Calculated properties

Compound, Symmetry, Case, Functional, Remark, Result, measured
fluorite CaF2, -, -, PBEsol, -, atomic volume 13.3 Å3/atom, volume 13.58 Å³/atom (diffraction)
WPt5 intermetallic, "R32, no. 155", -, PBEsol, without LO-TO splitting, top zone-centre optical mode 190 1/cm, -
La3FeRu2Co6, C2/m, -, SevenNet-0 (machine-learned potential), -, E_form -0.08 eV per atom, -
Hf2Mn3Fe intermetallic, "R-3m, no. 166", -, PBEsol, without LO-TO splitting, top zone-centre optical mode 341 1/cm, -
MgZn3Se2Te2, "P3m1, no. 156", external pressure of 4 GPa, r²SCAN, without LO-TO splitting, top zone-centre optical mode 337 1/cm, -
indium manganese magnesium fluoride In2MnMgF6, "Fm-3m, no. 225", -, OFR2, -, net spin moment 0.50 μB per atom, -
Ta3Mo intermetallic, "Immm, no. 71", -, RPA@r2SCAN, -, E_form -0.10 eV per atom, -
RuRh2Pt intermetallic, "P4/mmm, no. 123", -, MACE-MPA-0 (machine-learned potential), -, lowest ω_opt(Γ) (< 0 if imaginary) 96.01 1/cm, -
CoPt5Cu6 intermetallic, "P-62m, no. 189", -, MACE-MPA-0 (machine-learned potential), -, bulk elastic modulus 184 GPa, -
tantalum nitride TaN, "I4_1md, no. 109", "(001) biaxial strain, ε = +1.6%", GLLB-SC, -, calculated minimum direct band gap 1.211 eV, -
ScAsSe, "I4/mmm, no. 139", -, PBEsol, -, bulk elastic modulus 92 GPa, -
HP-clinoenstatite MgSiO3, -, "(001) biaxial strain, ε = -0.75%", AM05, -, strain energy per atom 0.970 meV per atom; half-trace of the in-plane stress tensor (compression negative) -1.673 GPa, -
strontium manganese arsenide SrMn2As2, "I4/mmm, no. 139", external pressure of 0.5 GPa, SevenNet-l3i5 (machine-learned potential), -, lowest ω_opt(Γ) (< 0 if imaginary) 72.85 1/cm, -
HIrS2, "R3m, no. 160", -, LDA, doubtful: it includes the strain energy of another functional's geometry, E_form -0.44 eV per atom, -
P2O2S, "P-3m1, no. 164", -, HSE06, -, calculated band-gap energy 0.00 eV, -
Al4InP4Sb, I-4, -, PET-MAD-S 1.6 (machine-learned potential), -, bulk elastic modulus 68 GPa, -